Computed values

When MnO6PdPt (space group P-31c, trigonal) (collinear AFM, moments changing sign from one (0001) plane to the next) is calculated with revPBE0, the calculated smallest direct gap is 3.742 eV and the largest spin moment on one atom is 3.080 μB.
We ran PBEsol on brannerite-type zinc metavanadate (+3% biaxial strain parallel to (010), zero out-of-plane strain) and found that its calculated smallest direct gap is 2.309 eV. As measured, unstrained ZnV2O6 (C2/m) has a smallest direct gap of 2.6 eV (powder, diffuse reflectance).
When trizinc dinitride (space group R-3c, rhombohedral) is calculated with HSE06 (remark: doubtful), the calculated smallest direct gap is 1.079 eV. Measurements on Zn3N2 (cubic, Ia-3) find a band gap of 1.23 eV (film).
We ran GW (G0W0 from HSE06) on CBr4 (space group I-42m) and found that its calculated smallest direct gap is 6.305 eV and its median energy of the optical transitions is 13.21 eV.
We ran HSE06 on Cu3FS3Te (space group R3m, rhombohedral) and found that its calculated smallest direct gap is 1.968 eV and its hole mass (harmonic mean over directions) is 0.681 m_e.
When Ca2OS (space group Pmmn) is calculated with HSE06, the calculated smallest direct gap is 3.530 eV.
When AgAlSe2 (space group P-4m2) (-1.5% biaxial strain in the (001) plane) is calculated with WC, the calculated smallest direct gap is 0.705 eV. Measurements on unstrained AgAlSe2 (I-42d) find a band gap of 2.55 eV.
We ran LDA on H7K3Si (space group P4/mbm, tetragonal) and found that its calculated smallest direct gap is 2.675 eV.
We ran optB88-vdW on O8SiSrV2 (space group P-3m1, trigonal) (remark: doubtful: the cell's symmetry or starting geometry may have kept it from a lower structure) and found that its calculated smallest direct gap is 2.988 eV.
When Br2La2Sn (space group P-3m1, trigonal) is calculated with MVS, the calculated smallest direct gap is 0.721 eV.
When Bi2TeO6 (space group Cmce) (-3% biaxial strain in the (100) plane, other dimensions held) is calculated with r2SCAN, the calculated smallest direct gap is 2.324 eV.
We ran r2SCAN-L on Ba3O9Ti2Zr (space group Amm2, orthorhombic) (3 GPa) and found that its calculated smallest direct gap is 2.352 eV.